Within optB88-vdW, SnSi3 (P-4m2) ((001) in-plane biaxial strain of -0.75%) is found to have an atomic volume of 24.3 A^3/atom.

D022 TaNi3 (I4/mmm) was studied in PET-OMat-S (machine-learned potential), where its Hill-averaged shear modulus GH equals 90.28 GPa, its Hill-averaged Young's modulus equals 238.8 GPa, its single-crystal elastic constant C11 equals 300.6 GPa, its single-crystal elastic constant C12 equals 201.8 GPa, its single-crystal elastic constant C13 equals 176.4 GPa and its single-crystal elastic constant C33 equals 310.8 GPa.

antifluorite Mg2Ge (Fm-3m) was studied in HSE06, where its calculated smallest direct gap equals 1.769 eV. When Mg2Ge (Fm-3m) is measured, the smallest direct gap is 1.6 eV (fluorite, Γ15 to Γ1 transition, from optical spectra).

rock-salt ScSe (Fm-3m) (+0.75% uniaxial deformation along [110]) was studied in SevenNet-l3i5 (machine-learned potential), where its atomic volume equals 20.6 A^3/atom. Measurements on unstrained ScSe (Fm-3m) find a volume of 20.09 Å³/atom (diffraction).

B1 MgO (+4.5% shear, axes [001] and [110]) was studied in HSE06@PBE, where its calculated Eg equals 6.28 eV. Measurements on unstrained MgO (Fm-3m) find a band gap of 7.8 eV (direct).

Within PBEsol, In3P2Sb (Imm2) is found to have a Debye temperature from elastic constants of 251.3 K.

Li8TeO3 (Pm-3m) was studied in PBEsol, where its one-third of the trace of the high-frequency dielectric tensor equals 3.862, its directionally averaged long-wavelength refractive index equals 1.965 and its optical anisotropy Δn (ne − no) equals 0.000.

Within PBE, TaW7 (Im-3m) is found to have a DOS near EF (about ±0.2 eV) of 0.424 states/eV per atom.

rutile GeO2 (-3.6% biaxial (001) strain at constant perpendicular cell length) was studied in PBEsol, where its mean nearest-neighbour (NN) spacing equals 1.838 Å, its shortest Ge nearest-neighbour distance equals 1.838 Å and its longest Ge–neighbour distance in the first coordination sphere equals 1.865 Å.

Within PET-OMAD-S (machine-learned potential), cubic GaAs is found to have an atomic volume of 22.7 A^3/atom. In the lab, it shows a volume of 22.59 Å³/atom (diffraction).

Within PET-OMAD-S (machine-learned potential), rutile SnO2 (P42/mnm) (-3% biaxial strain in the (001) plane) is found to have an atomic volume of 11.7 A^3/atom. In experiments on unstrained SnO2 (P42/mnm), the volume is 11.91 Å³/atom (diffraction).

IrO2 (P4_2/mnm) (at 1.5 GPa) was studied in r2SCAN, where its ρλ product along [001] equals 16.00 10⁻¹⁶ Ω m².